Compound; Space group; System; Functional; Remark; Result; experimental value
Ag2CdGeS3Te; Pm; -; GGA-PBEsol; -; E_form -0.27 eV per atom; -
tetragonal SrTiO₃; No. 87; -; GGA-PBEsol; -; "unit-cell edge length a 12.21 angstrom; c-axis lattice parameter 3.719 angstrom; density 4.395 g/cc; avg. NN distance r_NN 1.934 angstrom; minimum distance from Ti to its nearest neighbors 1.792 angstrom; d_max from Ti to its first coordination shell 1.934 angstrom"; SrTiO3 (phase not stated): density = 5110 kg/m³ (single crystal, cubic m3m)
HfZrGa2; I41md; -; r2SCAN meta-GGA; -; atomic volume 18.8 Å³/atom; -
La2PtLi; Pmc21; -; PET-OMat-S (machine-learned potential); -; B_0 46 GPa; -
orthorhombic Sc₃S₄; No. 65; -; DFT-LDA; -; E_form -2.34 eV per atom; -
C5H9I4Hg2NO2; P1; -; GAM; -; CBM effective mass 0.74 m₀; -
chalcopyrite CuBSe2; I-42d; -3% biaxial strain in the (001) plane; WC; -; calculated lowest direct bandgap 1.617 eV; -
BaSrPb2Te4; P2/m; -; WC; -; hole effective mass m_h* harmonically averaged over directions 0.357 m₀; -
Si; Ia-3; -; DFT-LDA; -; atomic volume 17.7 Å³/atom; volume = 18.26 Å³/atom (diffraction)
Pd6Au5In; P2/m; -; MACE-MPA-0 (machine-learned potential); -; E_form -0.21 eV per atom; -
MnGeO3; R32; -; PBEsol+DMFT; not the ground state; "largest screened d-shell local moment in the paramagnetic phase 4.833 μB; largest instantaneous d-shell moment m_inst 4.850 μB"; -
hexagonal NaCuS; No. 194; -; BLYP; -; CBM effective mass 0.15 m₀; -
NaRb2Ag3BiSb; R3m; -; HSE06 hybrid DFT; -; "calculated lowest direct bandgap 1.576 eV; hole effective mass m_h* harmonically averaged over directions 1.320 m₀"; -
Mg2ZrTiO6; P4/mmm; -; GGA-PBEsol; -; calculated lowest direct bandgap 0.988 eV; -
monoclinic PtSnSe₃; No. 12; keeping the PdSnSe₃ lattice; r2SCAN+rVV10; -; "avg. NN distance r_NN 2.489 angstrom; ⟨d_NN⟩ (Pt site, 4-fold coordination) 2.465 angstrom"; -
hexagonal BTe₃O₃F₁₅; No. 176; +3% (0001) biaxial strain; HSE06+D3; -; atomic volume 15.8 Å³/atom; unstrained BTe3O3F15 (P63/m): volume = 15.40 Å³/atom (diffraction)